CaO12W6 (10-11) surface (R-3) / r2SCAN / surface energy per unit area: 0.63 J/m²
Se3SnSr2 (P-3m1) / r2SCAN / volume per atom: 30.0 Å3/atom
LiNbO6Sr3 (R-3c) / PBEsol / bulk modulus B: 100 GPa
Fe17Pt2 (I4/mmm) / r2SCAN / bulk modulus B: 183 GPa
NaRhS2 (R-3m) / r2SCAN / shear modulus G: 40 GPa / Young modulus: 102 GPa
BO3Tl (C2/c) / r2SCAN+rVV10 / theoretical density: 8.09 g/cm^3 / E_hull (compound itself excluded from the hull): 68 meV/atom / cohesive energy (E_coh): 5.13 eV atom⁻¹
AlGeSe (R-3m) / r2SCAN+rVV10 / shear modulus G: 23 GPa / Young modulus: 57 GPa
O3W (Fd-3m) / r2SCAN+U / shear modulus G: 111 GPa / Young modulus: 262 GPa
Al2LiTa (P4/mmm) / r2SCAN / volume per atom: 15.3 Å3/atom
InNa2S4Sc (P2/m) / the study of doping limits (r2SCAN, against HSE06's band edges) / p-type Fermi level limit above Ev: 0.47 eV / n-type doping limit below the conduction band minimum: -0.15 eV / larger of the n-type and p-type doping limits: 0.47 eV
AsSe3Y3 (Pm-3m) / r2SCAN+rVV10 / enthalpy of formation: -2.01 eV atom⁻¹
tetragonal BCr (112) surface / r2SCAN / electron work function: 5.08 eV; vs lab value: BCr (Cmcm): work function = 3 eV (thermionic emission)
O12Sc2W3 (P2_13) / HSE06 / calculated minimum direct energy gap: 5.92 eV
GeK2S2Te (C2/m) / r2SCAN+rVV10 / enthalpy of formation: -0.98 eV atom⁻¹
CLu2MgSi (Cmcm), He interstitial / r2SCAN (remark: in a cell of 20 atoms) / He binding energy (one added atom): -1.30 eV / relaxation volume of one He interstitial: 4.2 Å³
Rh3Sn (Pm-3m) / r2SCAN / total magnetic moment per atom: 0.00 μB/atom
wolframite InO4Ta / r2SCAN / enthalpy of formation: -2.64 eV atom⁻¹
Bi3SbSe6 (Pmc2_1) / r2SCAN+rVV10 / shear modulus G: 12 GPa / Young modulus: 33 GPa
CeOsSi (P4/nmm) / PBEsol / Hubbard-I f-to-conduction-band excitation energy: 1.2 eV
ZrGa2 (Cmmm) / r2SCAN / bulk modulus B: 109 GPa
AgSi3Y2 (30-31) surface (P6/mmm) / r2SCAN / surface energy per unit area: 1.26 J/m²
ordered Hg0.75Zn0.25S (I-42m) / HSE06 / total magnetic moment per atom: 0.00 μB/atom
ordered In0.75Ga0.25N (I-42m) / r2SCAN / bulk modulus B: 152 GPa
AlB2BiO6 (C2/c) / G0W0 with spin-orbit coupling / calculated band-gap energy: 4.96 eV
Li3Hg2Zn7In3S15 (Cm) / HSE06 / calculated band-gap energy: 2.60 eV
B4BiO12Sc2Y (P1) / r2SCAN / self-trapping energy of the electron polaron: 1.31 eV / electron polaron level below the CBM: 2.99 eV / electron self-trapping energy at a metal or metalloid site: 1.31 eV
Ba2La2Cu5Au (P-3m1), compare: mixture / RPBE against the same mixture relaxed again / E_RPBE(compound) − E_RPBE(competing-phase mixture): 34 meV/atom
CdF3Rb (I4/mcm) / a hybrid's calculation of manganese's light (HSE06 ΔSCF on r2SCAN+U's structure, scaled to measurement) / emission energy Eem of Mn²⁺: 2.24 eV
CaH4O8P2 (P-1) / r2SCAN / shear modulus G: 29 GPa / Young modulus: 73 GPa
FePd2 (I4/mmm) / r2SCAN / theoretical density: 10.51 g/cm^3 / E_hull (compound itself excluded from the hull): -8 meV/atom / cohesive energy (E_coh): 4.45 eV atom⁻¹ / electronic density of states at the Fermi level N(EF): 0.58 per eV per atom
CaCd2O4Zn (01-18) surface (R-3m) / r2SCAN / surface energy per unit area: 0.65 J/m²
C18Ga3Li7 (P3m1) / r2SCAN+rVV10 / enthalpy of formation: -0.09 eV atom⁻¹